DFT results

r2SCAN gives molybdenum beryllium carbide (Mo4BeC2) [No. 63] a formation energy per atom of -0.11 eV atom⁻¹.
r2SCAN predicts that Cd3PCl3 [No. 6] has a cell volume per atom of 30.1 Å3/atom. When Cd3PCl3 (P-3m1) is measured, the volume is 25.71 Å³/atom (diffraction).
vdW-DF-cx gives LaSnBi intermetallic [No. 63] a mass density of 8.57 g/cm³, a formation energy ΔE_cp relative to the most competing phases of 3 meV per atom and a DOS at the Fermi level of 0.40 per eV per atom.
r2SCAN gives half-Heusler TaFeSb a cell volume per atom of 17.2 Å3/atom.
r2SCAN gives hafnium nitride (Hf4N3) [No. 166] a net magnetic moment μ of 0.00 μB/atom.
r2SCAN+DMFT at 600 K with a fixed double counting predicts that Mn6Si2B [P-62m] has a visible light transmittance of a 10 nm metal film (DMFT) of 27 %, an E_g from paramagnetic DMFT optics of 0.0 eV, a conductivity spectral weight from 0 to 0.5 eV in DMFT, normalised to its band-theory value of 63 %, an optical absorption coefficient α at λ = 5000 nm (DMFT) of 24.6 per μm, a DMFT-calculated reflectivity R at λ = 5000 nm of 82 % and a flat-surface solar absorptivity calculated by DMFT of 42.2 %.
perturbation theory (r2SCAN+U) gives barium strontium molybdenum oxide (Ba3SrMo4O16) [No. 81] (temperature: 900, bands: hse06, carriers: electrons, doping: 19) an ion-clamped dielectric constant passed to AMSET of 3.4.
r2SCAN gives RbGeIO6 [No. 149] a maximum directional lattice thermal conductivity at room temperature from the Boltzmann transport equation with r2SCAN of 8.60 W/mK.
r2SCAN predicts that FeB-type hafnium monosilicide has a mass density of 10.13 g/cm³, a formation energy ΔE_cp relative to the most competing phases of -84 meV per atom, an E_coh per atom of 6.37 eV atom⁻¹ and a DOS at the Fermi level of 0.19 per eV per atom. Measurements on HfSi (Pnma) find a density of 10.28 g/cm³ (X-ray).
r2SCAN gives indium tin oxide (InSnO2) [No. 166] a net magnetic moment μ of 0.00 μB/atom.
r2SCAN+rVV10 predicts that zinc indium tin arsenide (ZnIn2SnAs4) [No. 121] has a bulk elastic modulus of 62 GPa.
r2SCAN+rVV10 gives potassium tin oxide (KSnO2) [No. 14] a vertical energy gap from the conduction band edge to the next band up of 0.39 eV, a smallest energy separation to the next band among states near the valence band maximum of 0.00 eV, a minimum eigenvalue of the hole effective-mass tensor of 1.53 mₑ, a largest principal effective mass of holes of 9.27 mₑ, an abs(E_v↑ − E_v↓) of 0.00 eV and an energy separation between the highest and second-highest valence bands at the VBM k-point of 0.10 eV.